Experiment gives Sr3BiN (Pm-3m) a band gap of 0.89 eV (powder, diffuse reflectance). HSE gives Sr3BiN (P63/mmc) a calculated least direct gap of 1.08 eV.
Boltzmann transport in two models of scattering (r²SCAN's bands fitted to HSE06's, with spin-orbit coupling) predicts that NiHf3S6 (R-3) has a two-signed Seebeck coefficient at 300 K of 0.0 μV/K.
r²SCAN gives Ni3Ga2SbO8 (R-3m) a largest atomic moment of 1.64 μB, a magnetisation of 0.00 T, a size of the spin polarisation at Fermi level of 0.00 % and a lead of parallel spins over the best other order of -7 meV per magnetic atom.
r²SCAN predicts that MnCo2 (P-3m1) has a volume of 11.9 Å³/atom.
full matrix elements in PBEsol, on HSE06's bands predicts that CdBe5Se6 (Cm) (carriers: holes) has a hole mobility from full matrix elements of 140 cm²/(V s).
PBEsol, with the gap widened to HSE06's gives SrZnOTe (P6_3mc) (carriers: holes) an electronic permittivity with the gap widened to HSE06's of 5.8 and a static permittivity with the gap widened to HSE06's of 12.5.
HSE predicts that Tl2GaTi(AsO4)3 (Cc) has a calculated least direct gap of 2.85 eV.
r²SCAN gives YAl7N8 (Cm) a volume of 11.3 Å³/atom.
r²SCAN predicts that La4PdTe4 (P-43m) (no spin) has a density of 6.73 g/cm³, a cohesive energy of 4.84 eV/atom and a states at Fermi level of 0.629 per eV per atom.
r²SCAN predicts that BaSc4O6 (Cmcm) has a contrast of the reflectance between polarisations at 633 nm of 20 points, a mean ε2 of the transitions between bands from 800 to 2500 nm of 8.9, a mean absorption of a small sphere in water from 700 to 1350 nm of 30.0 μm² per μm³ and a mean absorption of a small sphere in water from 400 to 700 nm of 16.7 μm² per μm³.
r²SCAN gives V7S13 (R3) (remark: the magnetic order is undecided) a magnetic moment of 0.00 μB/atom.
r²SCAN+rVV10 predicts that Mg2Zn2N2IBr (Pbca) has a shear modulus of 21 GPa and a Young's modulus of 56 GPa.
HSE predicts that Al2TeO6 (P42/mnm) has a magnetic moment of 0.00 μB/atom.
r²SCAN+rVV10 predicts that Cs3SbTe4 (Pnma) has a shear modulus of 6 GPa and a Young's modulus of 16 GPa.
Boltzmann equation in PET-MAD, on a structure that the potential relaxed and DFT didn't predicts that AlSiPN4 (R-3) (temperature: 300, grain: 20) has a mean lattice thermal conductivity in grains of 20 nm at 300 K by the Boltzmann equation in a learned potential of 8.52 W/(m K).
HSE gives Ca2GeTeO7 (Imma) a magnetic moment of 0.00 μB/atom.
r²SCAN gives SrNd2B15H2 (P4/mmm) a width of the clear window above the lowest plasmon of 0.67 eV, a width of the hyperbolic range of photon energy of 0.03 eV, a chroma C* of 23, a lightness L* of 42, a redness a* of -5 and a yellowness b* of -23.
G₀W₀@r²SCAN predicts that NdInO3 (P63cm) (gap: G0W0) (remark: 4f levels left out) has a calculated least direct gap by G0W0, before the exciton of 4.22 eV.
r²SCAN predicts that VSO4 (Cmcm) has a volume of 11.4 Å³/atom.
GGA-PBEsol gives Mo3O7F2 (Amm2) (wavelength: 555, thickness: 200) a least plasma energy over polarisations of 2.20 eV, a ratio of the second-greatest to the greatest of the three principal plasma energies of 0.75, a width of the clear window above the lowest plasmon of 0.80 eV, a reflectance at 555 nm of 12 %, a plasmonic quality −ε1/ε2 at 555 nm of 0.00 and a lightness L* of 41.
r²SCAN predicts that Sc4TaN5 (Immm) has a calculated band gap of 0.00 eV.
r²SCAN+rVV10 predicts that Hg2TeS (I-42d) has a bulk modulus of 51 GPa.
anisotropic Eliashberg theory in r²SCAN predicts that HfTa2Nb4 (I4/mmm) has a superconducting temperature by anisotropic Eliashberg theory in r2SCAN of 17.1 K.
G₀W₀@r²SCAN (with r²SCAN's spin-orbit coupling added) gives Be2GeO4 (I-42d) a calculated least direct gap by G0W0 with spin-orbit coupling of 7.23 eV and a calculated excess of the least direct gap over the band gap by G0W0 with spin-orbit coupling of 0.04 eV.
r²SCAN gives TiNi4Be8 (I4/mmm) a magnetic moment of 0.00 μB/atom.
r²SCAN gives Zn7Mn9S16 (P-4) a largest atomic moment of 4.16 μB, a magnetisation of 0.09 T and a lead of parallel spins over the best other order of -125 meV per magnetic atom.
r²SCAN predicts that NaBaAgSiTe4 (I-4) has a bulk modulus of 28 GPa.
r²SCAN+U, from the elastic constants gives CrB4O6N (F-43m) a longitudinal sound speed of a polycrystal of 12.00 km/s, a shear sound speed of a polycrystal of 7.15 km/s and a Debye temperature from the elastic constants of 1185 K.
r²SCAN predicts that Hf2Ir (Fd-3m) has a magnetic moment of 0.00 μB/atom.
linear response in r²SCAN gives Ba3Al3Ge2Si (P-62m) (spin-orbit: if heavy) an electron-phonon coupling λ of 1.37.
GGA-PBEsol predicts that the (102) facet of CsIn2SbAs (Pmmn) has a work function of 3.72 eV.
r²SCAN predicts that V2W2O11 (P-1) has a formation energy of -2.37 eV/atom.